{"formula": "CuAg₅As₂S₈", "sg": "C2", "case": "at p = 0.5 GPa", "xc": "SevenNet-0 (machine-learned potential)", "volume per atom [Å^3/atom]": 22}
{"formula": "Li₂SOH₂", "sg": "P1", "case": "ordered P1 structure with 58% unlike-atom pairs", "xc": "PBEsol", "volume per atom [Å^3/atom]": 11}
{"formula": "Nb₃Au₂", "sg": "I4/mmm", "xc": "PBEsol", "volume per atom [Å^3/atom]": 17, "experiment": "volume = 17.34 Å³/atom (diffraction)"}
{"formula": "CuAl₆", "sg": "C2/m", "xc": "PBEsol", "volume per atom [Å^3/atom]": 15}
{"formula": "orthorhombic MnAl₆", "case": "[001] axis strained uniaxially by -2.25%", "xc": "HSE06", "volume per atom [Å^3/atom]": 15}
{"formula": "Al₂SnI₆", "sg": "R3", "xc": "SCAN+rVV10", "volume per atom [Å^3/atom]": 41}
{"formula": "ZrSn₂PtSe₈", "sg": "P2/m", "xc": "rev-vdW-DF2", "volume per atom [Å^3/atom]": 25}
{"formula": "MnCoSi", "sg": "P-62m", "xc": "PBEsol", "volume per atom [Å^3/atom]": 11, "experiment": "MnCoSi (Pnma): volume = 12.27 Å³/atom (diffraction)"}
{"formula": "TaNbB4", "sg": "Immm", "xc": "PBEsol", "volume per atom [Å^3/atom]": 9}
{"formula": "Y5Nb2O12", "sg": "C2/m", "case": "+1% biaxial strain in the (001) plane", "xc": "r²SCAN", "volume per atom [Å^3/atom]": 14}
{"formula": "CrIr₇", "sg": "Fm-3m", "case": "(111) in-plane biaxial strain of -1.5%", "xc": "PET-OMat-S (machine-learned potential)", "volume per atom [Å^3/atom]": 14}
{"formula": "C₄H₆O₂S₂", "sg": "P-1", "xc": "r²SCAN+rVV10", "volume per atom [Å^3/atom]": 10, "experiment": "volume = 10.92 Å³/atom (153 K, diffraction)"}